Mg2ZnBN3 (P63/mmc) was studied in PET-OMat-S (machine-learned potential) (remark: without LO-TO splitting), where its top optical phonon equals 1830 cm-1.
MgCdZnO3 (magnesium cadmium zinc oxide) (#11) was studied in MVS, where its hole mass (harmonic mean over directions) equals 0.932 m_e.
Within r2SCAN+D3(BJ)-ATM, CsIrSe2 (cesium iridium selenide) (#164) (cell parameters taken from CsIrS2) is found to have a lowest optical phonon at the zone centre (negative if imaginary) of 71.25 cm⁻¹, a mean electronic relative permittivity of 9.439 and a long-wavelength refractive index (mean over directions) of 3.072.
cubic zirconium mononitride was studied in HSEsol, where its calculated band gap equals 0.00 eV. Experimentally, ZrN (Fm-3m) has a band gap of 0 eV (a metal, no gap).
intermetallic BaMgAuAg (#160) was studied in MS-PBEl, where its density of states within about 0.2 eV of the Fermi level equals 0.513 states/eV per atom and its mean Fermi velocity equals 6.134 10⁵ m/s.
Within PBEsol, barium orthostannate (#55) is found to have a transverse speed of sound in a polycrystal of 2.383 km/s and an elastic Debye temperature of 312.2 K.
Within PBEsol, CaZn3Te4 (calcium zinc telluride) (#115) is found to have a hole mass (harmonic mean over directions) of 0.655 m_e.
Sr4N2ClI (#166) (cell parameters taken from Ca4N2ClI) was studied in HSE06, where its calculated smallest direct gap equals 2.517 eV.
Within PET-OMat-S (machine-learned potential), intermetallic NiPdZn10 (#12) is found to have a volume of 14.1 Å³/atom.
MnRu2Sb (manganese ruthenium antimonide) (#166) was studied in PBEsol, where its density of states within about 0.4 eV of the Fermi level equals 0.565 states/eV per atom, its highest zone-centre vibration of the computed cell equals 231.8 cm⁻¹ and its largest spin moment on one atom equals 3.554 μB. In the lab, MnRu2Sb (Fm-3m) shows an ordered moment of 4.4 μB (for Mn, neutron diffraction).
CoSnO3 (R-3) was studied in PBEsol+DMFT, where its largest lasting moment of a d shell in the paramagnet equals 2.888 μB and its largest instantaneous moment of a d shell equals 2.909 μB.
Tl2HfZrS4Cl2 (#6) was studied in r²SCAN, where its highest zone-centre vibration of the computed cell equals 332.7 cm⁻¹ and its energy of mixing from TlHfS2Cl and TlZrS2Cl in the P21/m structure equals 0.261 meV/atom.